Computed values

Calculations on a neutral As-site vacancy (V_As) (site 8 of 10) in Al8 As10 Ga1 In1 (space group P1) (40-site supercell, all Δμ = 0 relative to the elemental phases) with DFT-PBEsol (remark: doubtful: it includes the strain energy of another functional's geometry) yield a defect formation energy of 4.01 eV.
Calculations on neutral antisite Zr on the Hf sublattice (Zr_Hf) (4-fold site) in Hf2 O8 Ti1 Zr1 (space group I-4) (24-site supercell, all Δμ = 0 relative to the elemental phases) with MACE-MPA-0 (machine-learned potential) yield a defect formation energy of 0.60 eV.
With DFT-PBE, we obtain for the (110) surface of Hf4ZrC5 (space group C2/m) (12.3 Å film) a work function of 3.69 eV.
Calculations on the neutral Si self-interstitial (Si_i) in Nb1 Sc1 Si2 (space group Pmc2_1) (32-atom supercell) with vdW-DF-cx yield a DOS within ~0.4 eV of E_F of 0.383 states/eV per atom.
With DFT (LDA), we obtain for a (100)-oriented Cr1 Ge1 Te2 surface (space group Pnnm) (d_slab = 13.6 Å) (remark: doubtful: it includes the strain energy of another functional's geometry) an E_surf of 0.58 J/m².
Calculations on simple cubic Se (space group Pm-3m) with AM05 yield a DOS within ~0.4 eV of E_F of 0.490 states/eV per atom.
With MACE-MPA-0 (machine-learned potential), we obtain for the (11-20) surface of AgZn3 (space group P-6m2) (5.7 Å film) an E_surf of 0.70 J/m².
Calculations on the (001) surface plane of dicobalt silicide (Co2Si) (space group Pnma) (d_slab = 7.0 Å) with DFT-PBEsol yield an E_surf of 2.63 J/m².
Calculations on a nanosheet of niobium diselenide (NbSe2) (space group P6_3/mmc) (number of layers: 2) with rev-vdW-DF2 yield a work function of 5.77 eV. In the lab, NbSe2 (P63/mmc) shows a work function of 5.9 eV.
Calculations on a nanosheet of Bi1 Sb3 Se1 Te5 with DFT-PBEsol yield a unit cell dimension a of 4.211 Å, a unit-cell edge length b of 7.297 Å and a height difference Δz between the highest and lowest atoms of 7.362 Å.
With SevenNet-0 (machine-learned potential), we obtain for Zn2TeSe (space group P-4m2) a volume per atom of 26.5 Å³/atom.
Calculations on a (110)-oriented NaCl-type magnesium selenide surface (d_slab = 3.9 Å) with DFT-PBE yield an ionization potential (IP) of 5.32 eV.